DD-RSH-CAM predicts that Cu₃S₃TaTe (space group R3m, No. 160) (+1.12% shear, axes [0001] and [1-100]) has a theoretical Eg (direct) of 3.592 eV.
GW (G0W0 from r2SCAN) predicts that CaPZn (space group C2/m, No. 12) has a theoretical Eg (direct) of 1.575 eV.
HSEsol gives CdZn3Se2Te2 (space group R3m) a theoretical Eg (direct) of 0.849 eV and a hole conductivity effective mass (directional harmonic mean) of 0.295 m0.
HSE06 gives orthorhombic tridymite (O₂Si) (space group C222₁, No. 20) (under biaxial strain of +2% in the (100) plane, other dimensions fixed) a theoretical Eg (direct) of 7.260 eV, a total energy per atom referenced to zero strain of 4.054 meV atom⁻¹ and a mean in-plane stress σ∥ (positive = tensile) of 2.084 GPa. In the lab, unstrained O2Si (P42/mnm) shows an optical gap of 8.75 eV (single crystal, 290 K, optical absorption threshold).
HSE06 predicts that Cd₂Hg₃MgTe₆ (space group P3m1, No. 156) has a theoretical Eg (direct) of 0.643 eV.
HSE06 predicts that BiKSe₂ (space group R3m, No. 160) (pressurized to 1.5 GPa) has a theoretical Eg (direct) of 2.082 eV. In experiments on BiKSe2 (alloy, Fm-3m) at ambient pressure, the band gap is 0.84 eV (diffuse reflectance).
PBEsol+D3(BJ) gives Al₂As₂InP (space group Imm2, No. 44) (pressurized to 4 GPa) a theoretical Eg (direct) of 1.724 eV.
DSH predicts that AsCa₄P₁₁ (space group P1, No. 1) (under biaxial strain of +2% in the (100) plane, other dimensions fixed) has a theoretical Eg (direct) of 2.122 eV.